* triclinic GaBr₂O₆Cl (P1), gap: HSE06, wavelength: 589, thickness: 500: r2SCAN with independent particles and HSE06's gap, where absorption reaches 1 per μm (remark: by direct transitions alone, 0.48 eV above the indirect gap) absorption onset (α = 1 μm⁻¹) 3.94 eV
* tetragonal TbB₂C₂ (P4/mbm): r2SCAN mass per unit volume 6.62 g/cc, energy relative to competing phases -53 meV per atom, total DOS at the Fermi energy 0.18 per eV per atom
* tetragonal Zn₂PCl (I-42d): r2SCAN mass per unit volume 3.74 g/cc, energy relative to competing phases 19 meV per atom, cohesive energy of the solid 2.58 eV per atom
* orthorhombic GaYb (Cmcm): r2SCAN formation enthalpy -0.60 eV per atom
* trigonal TiPdTe₂ (P3m1): r2SCAN+rVV10 formation enthalpy -0.69 eV per atom
* tetragonal OsCs₂ONI₅ (I4mm): r2SCAN+rVV10 formation enthalpy -0.86 eV per atom
* DySI (Pmmn): r2SCAN+D4 atomic volume 34.5 Å³/atom
* tetragonal Hf₂Si (I4/mcm): r2SCAN, from the Fermi surface average plasma frequency 3.52 eV
* tetragonal InRh₂Sc (P4/mmm): r2SCAN total magnetic moment per atom 0.00 μB/atom
* Cs2PdI2Br4 (Imm2): r2SCAN+rVV10 total magnetic moment per atom 0.00 μB/atom
* Al5SbAs4 (Imm2): r2SCAN+rVV10, averaged at 300 K direction-averaged hole mass 0.35 m_0
* orthorhombic ZnPdSc (Cmcm): r2SCAN minimum eigenvalue of the electron-phonon resistivity tensor ρe-ph at 300 K 12.06 uOhm cm, ratio of the largest to the smallest principal resistivity 1.89, phonon contribution to the resistivity at 77 K (Ziman formula, r2SCAN meta-GGA) 2.91 uOhm cm, phonon-limited temperature coefficient of resistivity α (r2SCAN, 300 K) 0.358 % per K, Drude relaxation time at 300 K (r2SCAN) 11.8 fs, ħω_p (r²SCAN) 4.86 eV
* tetragonal BaSi₂As₂ (P4₂mc): r2SCAN formation enthalpy -0.65 eV per atom
* rhombohedral Pt₃Li₄Si (R32): r2SCAN+rVV10 atomic volume 14.0 Å³/atom
* cubic Ti₃Te (Pm-3m): linear response in r2SCAN electron-phonon mass enhancement parameter λ at the r2SCAN level 1.43
* monoclinic ordered CuAlSe₁.₅S₀.₅ (C2): r2SCAN formation enthalpy -0.80 eV per atom
* filled skutterudite Os₄LaSb₁₂: r2SCAN atomic volume 24.2 Å³/atom
* monoclinic AlIn₂AsTe₃ (Pm): HSE06 calculated Eg 0.48 eV
* ThHSe (P4/nmm): r2SCAN+rVV10 formation enthalpy -1.33 eV per atom
* trigonal Mo₄Zn₃S₈Cl₆ (P312): r2SCAN+rVV10 formation enthalpy -1.15 eV per atom
* hexagonal MoNbIn₄S₄ (P-6m2): r2SCAN transport spin polarization (negative if minority spins dominate) 0.0 %
* Li2HgSiTe4 (I-4): HSE06 atomic volume 30.9 Å³/atom
* hexagonal PtNdSb (P6₃mc): PBEsol atomic volume 23.4 Å³/atom
* monoclinic double perovskite NbYSr₂O₆: HSE06 calculated Eg 4.89 eV; vs lab value: band gap = 3.9 eV (powder, diffuse reflectance)